## Pb4C3Ge [P-43m, cubic]
PBE+D3(BJ) results
lowest optical phonon at the zone centre (negative if imaginary): 55.65 cm⁻¹

## beta-GaN, uniaxially strained by +2.4% along [001]
Tersoff (force field) results
remark: without LO-TO splitting
top optical phonon: 781 cm⁻¹
experiment: unstrained GaN (F-43m): highest zone-centre phonon 552 cm⁻¹

## ordered Mg0.5Zn0.5WO4 [P2, monoclinic], +3% equibiaxial strain in (001)
GW (G0W0@PBEsol) results
computed band gap: 4.7 eV

## NbMoRuCo [Pmmm, orthorhombic], -2.4% equibiaxial strain in (001)
GGA-PBEsol results
volume: 14 Å³ per atom

## fcc Pd, at p = 4.5 GPa
PET-OMat-S (machine-learned potential) results
volume: 15 Å³ per atom
experiment: Pd (Fm-3m) at ambient pressure: volume 14.71 Å³/atom (diffraction)

## HfSiC2 [P3m1]
MACE-MPA-0 (machine-learned potential) results
energy of formation: 0.3 eV per atom

## Mo3S4Se2, sheet, +0.5% biaxial strain in its plane
DFT-LDA results
mean distance to the nearest neighbour: 2.406 Å
height between the outermost atoms: 3.258 Å
shortest distance from Se to its first shell of neighbours: 2.499 Å
longest distance from Se to its first shell of neighbours: 2.504 Å

## rutile TiO2 [P42/mnm, tetragonal], -1% equibiaxial strain in (001)
HSE results
computed smallest direct gap: 3.326 eV
experiment: unstrained TiO2 (rutile, P42/mnm): smallest direct gap 3.2 eV

## ordered Sn0.125Si0.875C [Pm, monoclinic]
GGA-PBE results
shortest distance from Sn to its first shell of neighbours: 2.071 Å
longest distance from Sn to its first shell of neighbours: 2.137 Å

## TiPtSe2Te2, 2D slab
r²SCAN results
density of states within about 0.2 eV of the Fermi level: 0.233 states/eV per atom

## ScCdInO4 [R3m, rhombohedral], at p = 5 GPa
r²SCAN results
volume: 13 Å³ per atom

## Ni3AgCu2Bi2 [Pmm2]
MS2 results
density of states within about 0.2 eV of the Fermi level: 0.606 states/eV per atom